In experiments on AuCu (P4/mmm), the formation enthalpy is -18 kJ/mol. Calculations on AuCu [P-6m2] with MS2 (remark: doubtful: it includes the strain energy of another functional's geometry) yield a formation energy from the elements of 0.06 eV atom⁻¹.

Calculations on orthorhombic NbTaRb2O6 [Pmm2, #25] (at a pressure of 20 GPa) with r2SCAN yield an electron effective mass of 0.40 m₀.